Calculated properties

## CoB [Pnma]
revPBE results
magnetization M: 0.0 μB per atom

## alpha-FeP4 [P21/c], on the r2SCAN structure
G₀W₀@r2SCAN results
theoretical VBM–CBM gap: 1.3 eV
measured: band gap 0.32 eV (monoclinic, 300 K, thermal gap, twice the resistivity activation energy, resistivity vs temperature)

## BiCu3S3 [P212121]
DFT (r2SCAN) results
theoretical VBM–CBM gap: 1.0 eV
measured: band gap 1.2 eV (wittichenite)

## monoclinic sodium antimony disulfide
revPBE results
atomic volume: 27 Å³/atom
measured: NaSbS2 (P-1): volume 23.95 Å³/atom (diffraction)

## phenakite-type lithium molybdate
HSE06+D3 results
ΔEf: -2.2 eV atom⁻¹
measured: formation enthalpy -1521 kJ/mol (hexagonal)

## Rb2Cu2TiS4 [P42/mcm]
BEEF-vdW results
atomic volume: 24 Å³/atom
measured: volume 22.95 Å³/atom (153 K, diffraction)

## fluorite-type AuGa2
r2SCAN+D4 results
unit-cell edge length a: 6.071 angstrom
measured: a = 6.06 Å (C1 (fluorite or antifluorite type))

## Rh2Si [Pnma]
RPBE results
ΔEf: -0.7 eV atom⁻¹

## Na2SrGeS4 [R3c, rhombohedral]
SCAN results
atomic volume: 23 Å³/atom
measured: volume 23.15 Å³/atom (296 K, diffraction)

## scheelite SrWO4 [I41/a], on the r2SCAN structure
QSGW with the vertex results
theoretical VBM–CBM gap: 7.8 eV

## barite-type barium chromate
revTPSS results
ΔEf: -2.4 eV atom⁻¹
measured: formation enthalpy -1446 kJ/mol (298 K)

## half-Heusler ZrCoSb [F-43m]
PBE0 results
atomic volume: 18 Å³/atom

## Cs2AgBiBr6 (cesium silver bismuth bromide) [Fm-3m, cubic]
r2SCAN+D3 results
atomic volume: 36 Å³/atom

## rutile tin dioxide
RPBE results
remark: without LO-TO splitting
highest Γ-point phonon frequency: 687 cm⁻¹
measured: highest zone-centre phonon 776 cm⁻¹ (rutile, B2g Raman)

## Pd (palladium) [Fm-3m, cubic]
AM05 results
magnetization M: 0.0 μB per atom

## MnBr2 (manganese(II) bromide) [P-3m1, trigonal]
r2SCAN0 results
theoretical VBM–CBM gap: 6.0 eV
measured: MnBr2 (P-3m1): band gap 5.1 eV (film, 2 layers, 1.7 K, scanning tunnelling spectroscopy)

## orthorhombic cesium sulfate
r2SCAN0 results
maximum Gamma-point phonon wavenumber with the LO-TO correction: 1207 cm⁻¹

## BiMn2O5 [Pbam]
r2SCAN+U results
remark: in its own antiferromagnetic order
magnetization M: 0.0 μB per atom

## zircon-type lutetium phosphate [I41/amd, tetragonal]
DFT (LDA) results
ΔEf: -3.4 eV atom⁻¹
measured: formation enthalpy -1956 kJ/mol (powder, 298.15 K, oxide-melt solution calorimetry)

## magnetite (iron(II,III) oxide)
HSE06+D3 results
remark: D3 may have made this false
theoretical lowest direct bandgap: 0.94 eV

## wurtzite zinc oxide [P63mc, hexagonal]
optB88-vdW results
shear modulus of a randomly oriented polycrystal: 40.9 GPa
E (polycrystalline average): 111 GPa
isotropic transverse contraction ratio: 0.363
C11: 193 GPa
C12: 114 GPa
C13: 99.6 GPa
measured: shear modulus 45.6 GPa (polycrystal, 298 K, density 5700 kg/m3, read from graph), Young's modulus 123.5 GPa (bulk reference value, conventional grain size), Poisson's ratio 0.35 (wurtzite, Voigt average from measured single-crystal stiffnesses), C11 207 GPa (wurtzite, 298 K), C12 121.1 GPa (single crystal), C13 105.1 GPa (zincite, single crystal, 298 K)

## O'3-sodium nickel oxide
rev-vdW-DF2 results
atomic volume: 10 Å³/atom
measured: volume 9.98 Å³/atom (diffraction)

## scacchite (manganese(II) chloride) [R-3m, rhombohedral]
DFT (r2SCAN) results
spin contribution to the Mn magnetic moment: 4.45 μB

## K2AgVS4 [Fddd]
vdW-DF-cx results
unit-cell edge length a: 5.722 angstrom
unit-cell parameter b: 12.808 angstrom
cell parameter along the c axis: 22.060 angstrom
measured: a = 5.807, b = 12.939, c = 22.296 Å (diffraction, on the paper's own axes)

## Rb4Ge(P2S6)2 [C2/c, monoclinic]
optB86b-vdW results
atomic volume: 27 Å³/atom
measured: volume 27.35 Å³/atom (293 K, diffraction)

## Fe2As (diiron arsenide) [P4/nmm, tetragonal]
HSE06+D3 results
unit-cell edge length a: 3.668 angstrom
cell parameter along the c axis: 6.091 angstrom
measured: a = 3.634, c = 5.985 Å (Cu2Sb type)

## α-chromia
DFT-PBEsol results
maximum Gamma-point phonon wavenumber with the LO-TO correction: 667 cm⁻¹

## C14 ScOs2
rVV10 results
spin contribution to the Os magnetic moment: 0.00 μB

## CoF2 (cobalt(II) fluoride) [P42/mnm, tetragonal]
BEEF-vdW results
C33: 167 GPa
C44: 33.1 GPa
C66: 73.1 GPa

## hcp hafnium [P63/mmc, hexagonal]
HSEsol results
C33: 216 GPa
C44: 74.0 GPa
C66: 70.3 GPa
measured: C33 196.9 GPa (hcp, single crystal, 298 K, contains 4.1 mass% Zr), C44 55.7 GPa (single crystal, 300 K), C66 55.1 GPa (hcp, single crystal, 173 K, contains 4.1 mass% Zr)

## TbPO4 [I41/amd]
PBE0 results
remark: the highest of several in any direction
longitudinal optical phonon frequency at the Γ point: 1200 cm⁻¹

## half-Heusler titanium nickel tin [F-43m, cubic]
DFT-PBEsol results
atomic volume: 17 Å³/atom
measured: volume 17.44 Å³/atom (diffraction)